Simulation summary

PET-OMat-S (machine-learned potential) predicts that cubic perovskite NbBaO3 has an isotropic shear modulus μ (Hill approximation) of 84.03 GPa, an E_VRH of 214.6 GPa, a C11 of 301.1 GPa, a C12 of 89.63 GPa, a C44 of 72.04 GPa and a ν_H of 0.277.
HSE06@PBE predicts that a two-dimensional (2D) nanosheet of ordered HfS1.5Se0.5 has a conduction band minimum below the vacuum level of 4.8 eV.
EAM (force field) predicts that NiPd2Co2 (R3m) has a minimum optical phonon frequency ω_min at the Γ point (imaginary modes negative) of 63.14 1/cm.
GGA-PBEsol predicts that Mn4N (Pm-3m) (under biaxial strain of +1.2% in the (111) plane) has a net magnetic moment μ of 0.3 μ_B/atom. In experiments on Mn4N (Pm-3m), the net moment is 0.22 μB/atom (on a bulk sample).
r2SCAN+rVV10 predicts that InGaYN3 (P3m1) (with the lattice vectors of YScInN3) has a calculated minimum vertical band gap of 1.473 eV.
DFT-LDA gives CsCl-type AuCs a calculated minimum vertical band gap of 1.609 eV.
r2SCAN meta-GGA predicts that ordered Zr0.5Hf0.5Si2 (P2/c) has a density of states within about 0.4 eV of the Fermi energy of 0.315 states/eV per atom.
GGA-PBEsol gives BiInCo4 (P-6m2) (external pressure of 3 GPa) a volume change of -2.094 %.
DFT-LDA gives ordered Ga0.4Al0.6P0.6As0.4 (Imm2) (remark: doubtful: it includes the strain energy of another functional's geometry) a formation energy of -0.5 eV per atom.
PET-OMAD-S (machine-learned potential) gives hcp Ru (P63/mmc) (under biaxial strain of -1.5% in the (10-10) plane) a minimum optical phonon frequency ω_min at the Γ point (imaginary modes negative) of 215.2 1/cm.
GGA-PBEsol predicts that ordered Ga0.5Al0.5 (C2/m) (under biaxial strain of +3% in the (001) plane) has a mean carrier speed at the Fermi energy of 13.27 10⁵ m/s, a strain energy per atom of 10.70 meV atom⁻¹ and an average in-plane stress (σ_xx + σ_yy)/2 (tensile > 0) of 2.839 GPa.
MACE-MPA-0+D3(BJ) (machine-learned potential) predicts that La2GeBr2 (R-3m) (remark: without LO-TO splitting) has a highest phonon wavenumber at q = 0 (without LO–TO splitting) of 183 1/cm.
SevenNet-0+D3(BJ) (machine-learned potential) predicts that AlSc4YN6 (Cm) has a minimum optical phonon frequency ω_min at the Γ point (imaginary modes negative) of 131.6 1/cm.
GGA-PBE predicts that ordered PbHgS1.5Se0.5 (P3m1) (external pressure of 1.5 GPa) has an electron effective mass of 0.14 m0.
GGA-PBE predicts that SbGa2BN4 (Cm) (external pressure of 5 GPa) has a volume of 11 Å3/atom.
PBE+D3(BJ) predicts that Bi3SbTe6 (R3m) has a volume of 33 Å3/atom.
GGA-PBEsol predicts that ordered W0.75Mo0.25Se2 (P-6m2) (under biaxial strain of -1% in the (0001) plane) has a calculated VBM–CBM gap of 0.8 eV.
GGA-PBE predicts that ZnCa2Ge3H2 (Pm) (under biaxial strain of -0.8% in the (100) plane) has a volume of 18 Å3/atom.
GGA-PBE gives marcasite-type RuAs2 (Pnnm) a calculated VBM–CBM gap of 0.4 eV. When RuAs2 (Pnnm) is measured, the band gap is 0.8 eV (powder, 300 K, optical reflectance).
PET-OMAD-S (machine-learned potential) predicts that Zr2Hf5C7 (I4/mmm) has a minimum optical phonon frequency ω_min at the Γ point (imaginary modes negative) of 62.69 1/cm.
PBE+D4 predicts that HgPBr (Cm) has a calculated VBM–CBM gap of 0.0 eV.
GGA-PBEsol predicts that ordered Cd0.2Hg0.4Zn0.4Te (Imm2) (remark: doubtful: the gap is so narrow that the bands may be inverted) has a directional harmonic mean hole mass ⟨1/m_h*⟩⁻¹ of 0.072 m0.
r2SCAN meta-GGA gives BiLi2SbS4 (Pmma) (external pressure of 0.5 GPa) a d_max from S to its first coordination shell of 2.872 Å and a volume change of -0.804 %.
SevenNet-l3i5 (machine-learned potential) predicts that ordered YSc0.5In0.5N2 (R3m) has a volume of 14 Å3/atom.
rigid-ion Morse (force field) predicts that pyrophanite (MnTiO3) (R-3) (-4.5% biaxial strain in the (0001) plane, other dimensions held) has a strain energy per atom of 64.74 meV atom⁻¹ and an average in-plane stress (σ_xx + σ_yy)/2 (tensile > 0) of -22.66 GPa.
DFT-LDA gives ZrSiSe (P4/nmm) a volume of 18 Å3/atom. When it is measured, the volume is 18.30 Å³/atom (diffraction).
GW (G₀W₀@LDA) predicts that bromellite (BeO) has a calculated minimum vertical band gap of 10.64 eV. Measurements on it find a band gap of 10.59 eV (ground-state structure, not zinc-blende; at Γ).
HSE06@PBE gives ordered In0.25Ga0.75P (Cm) (+3.6% (100) biaxial strain, out-of-plane dimension fixed) a calculated minimum vertical band gap of 1.386 eV.
GGA-PBEsol gives Al3As2Sb (Imm2) (under biaxial strain of +2% in the (001) plane) (remark: doubtful) an ε(0) of 13.
PET-OMat-S (machine-learned potential) gives IrCu3 (Fm-3m) a volume of 13 Å3/atom.
DFT-LDA predicts that h-ScN (P63/mmc) has an isotropic shear modulus μ (Hill approximation) of 73.35 GPa, an E_VRH of 194.1 GPa and a ν_H of 0.323.
r2SCAN meta-GGA gives MgVPBr (Pmm2) (remark: doubtful: it includes the strain energy of another functional's geometry) a formation energy of -0.6 eV per atom.